Formula  Space group  Case  Method  Remark  Calculated band gap [eV]  lab value
Fr2LuAgBr6  Fm-3m  +1.5% uniaxial strain along [110], other dimensions held  DFT-HSE06  -  4.22  -
trigonal In$_2$GaN$_3$  P-3m1, No. 164  +0.75% uniaxial deformation along [0001]  GW (G0W0@HSE06)  -  1.49  -
rhombohedral TiHfC$_2$  R-3m, No. 166  cell parameters taken from TiVC$_2$  DFT-HSE06  -  0.00  -
orthorhombic Zr$_2$TeSe  Imma, No. 74  -  HSE12  -  0.00  -
triclinic CuBiW$_2$O$_8$  P1, No. 1  +1% biaxial strain in (001), no Poisson relaxation  DFT-r2SCAN  doubtful: the k-points may have missed a band edge, or a crossing of bands  1.39  unstrained CuBiW2O8 (P1): band gap = 1.97 eV (powder, band-edge photoluminescence)
rhombohedral La$_2$ZnPtO$_6$  R-3, No. 148  -  RS-DDH  -  3.55  -
orthorhombic TaNbAs$_2$O$_{10}$  Amm2, No. 38  cell parameters taken from TaNbV$_2$O$_{10}$  HISS  -  5.62  -
WMoSe4  Cm  -  HSE06+D3  -  1.53  Mo0.5W0.5Se2 (monolayer, P63/mmc): optical gap = 1.63 eV (monolayer, 12 K, photoluminescence)
triclinic TlHSnF$_6$  P1, No. 1  -  DD-r2SCANH  -  7.75  -
Cs2Li4AsSb  Pmm2  -  HSEsol+SOC  -  1.24  -
hexagonal Hf$_4$AlPC$_2$  P-6m2, No. 187  cell parameters taken from Hf$_4$InPC$_2$  AM05  -  0.00  -
cubic CsRbTe  F-43m, No. 216  -  B3PW91  -  3.06  -
monoclinic Cd$_2$Zn$_4$SOTe$_4$  C2, No. 5  -  DFT-PBEsol  doubtful: the gap is so narrow that the bands may be crossed or inverted  0.13  -
Ti3Rh2Pt  P4/mmm  on the lattice of Sc3Rh2Pt  DFT-HSE06  -  0.00  -
rhombohedral Nb$_2$Co$_3$Cu  R-3m, No. 166  -  DFT-HSE06  -  0.00  -
D022 niobium trialuminide  -  -1.6% (110) biaxial strain  DFT-PBEsol  -  0.00  unstrained NbAl3 (phase not stated): band gap = 0 eV (metallic, no gap)
rhombohedral Mg$_2$Cd$_3$Se$_5$  R-3m, No. 166  -  DD-r2SCANH  -  1.27  -
SrCuGe3  I4mm  -  PBEsol+SOC  -  0.00  -
half-Heusler VFeSb  -  P = 2.5 GPa  DFT (LDA)  -  0.29  -
monoclinic ZrTiGe$_2$Si$_2$  C2/m, No. 12  -  DFT-PBEsol  -  0.00  -
orthorhombic MoPt$_2$  Immm, No. 71  ε = -1.5% along [100], all other strain components zero  DFT-HSE06  -  0.00  -
cubic MgZrIrAl  F-43m, No. 216  -  EV93  -  1.02  -
triclinic InAu$_2$AsS$_4$  P1, No. 1  cell parameters taken from InAu$_2$AsSe$_4$  DFT-HSE06  -  2.04  -
tetragonal CaZnGa$_6$  P4/mmm, No. 123  -  DFT-PBEsol  -  0.00  -